Computed values

Bi$_{2}$SSe$_{2}$ (space group No. 160) | r²SCAN+rVV10 | computed band-gap energy: 0.85 eV
HfNiGa (space group No. 189), +1% axial strain in the [0001] direction | DFT-r2SCAN | a: 6.793 angstrom | cell parameter along the c axis: 3.408 angstrom | density ρ: 11.23 g/cm³ | mean nearest-neighbour distance: 2.551 angstrom | shortest bond length from Ga to its first coordination sphere: 2.454 angstrom | distance from Ga to its farthest first-shell neighbor: 2.550 angstrom
TaNb$_{2}$Ni$_{2}$Al$_{7}$ (space group No. 8), -1.5% axial strain in the [010] direction | DFT-r2SCAN | a: 13.56 angstrom | length of lattice vector b: 5.313 angstrom | cell parameter along the c axis: 4.964 angstrom | density ρ: 6.269 g/cm³ | mean nearest-neighbour distance: 2.632 angstrom | shortest bond length from Al to its first coordination sphere: 2.594 angstrom
C$_{6}$H$_{5}$ClN$_{2}$ (space group No. 2) | HISS | computed band-gap energy: 4.04 eV
ordered Tl$_{2}$S$_{0.5}$Se$_{0.5}$ (space group No. 12) | rVV10 | bulk modulus: 23 GPa
CrRu$_{2}$Rh$_{6}$ (space group No. 12), +1.2% (001) biaxial strain | DFT-r2SCAN | a: 14.09 angstrom | length of lattice vector b: 2.715 angstrom | cell parameter along the c axis: 6.622 angstrom | density ρ: 11.77 g/cm³ | mean nearest-neighbour distance: 2.605 angstrom | shortest bond length from Rh to its first coordination sphere: 2.581 angstrom
RuNi$_{2}$Cu$_{3}$ (space group No. 6), -1% (010) biaxial strain | DFT-PBEsol | computed band-gap energy: 0.00 eV
CrVO4-type PVO$_{4}$, up-down-up-down spin configuration | PBEsol+U | net magnetic moment μ: 0.00 Bohr magnetons per atom
HfMn$_{2}$Al$_{5}$ (space group No. 139) | DFT-r2SCAN | net magnetic moment μ: 0.00 Bohr magnetons per atom
NiCuF$_{6}$ (space group No. 148) | DFT (LDA) | net magnetic moment μ: 0.12 Bohr magnetons per atom
monoclinic WO3 (space group P21/c), +1.5% biaxial strain in the (010) plane | DFT-HSE06 | average electron effective mass: 0.37 m0; vs lab value: unstrained WO3 (P21/c): electron mass = 0.9 m_e (298 K, approximate value)
ordered SnSe$_{1.25}$S$_{0.75}$ (space group No. 6) | r²SCAN+rVV10 | formation energy from the elements: -0.49 eV per atom
PbSiGe$_{2}$ (space group No. 25) | DFT-PBEsol | V/N: 26.1 Å³/atom
Ru (space group No. 225), +0.5% (111) biaxial strain | rSCAN | V/N: 13.7 Å³/atom; vs lab value: unstrained Ru (P63/mmc): volume = 13.55 Å³/atom (diffraction)
KHF2 (space group P63/mmc), on the lattice of TlHF2 | mBJ | computed E$_{g}$ (direct): 12.43 eV
AgAuNiSn (space group P3m1), at 2.5 GPa | AM05 | near-Fermi-level density of states (DOS, window half-width ≈ 0.2 eV): 0.397 states/eV per atom | average Fermi velocity: 5.887 10⁵ m/s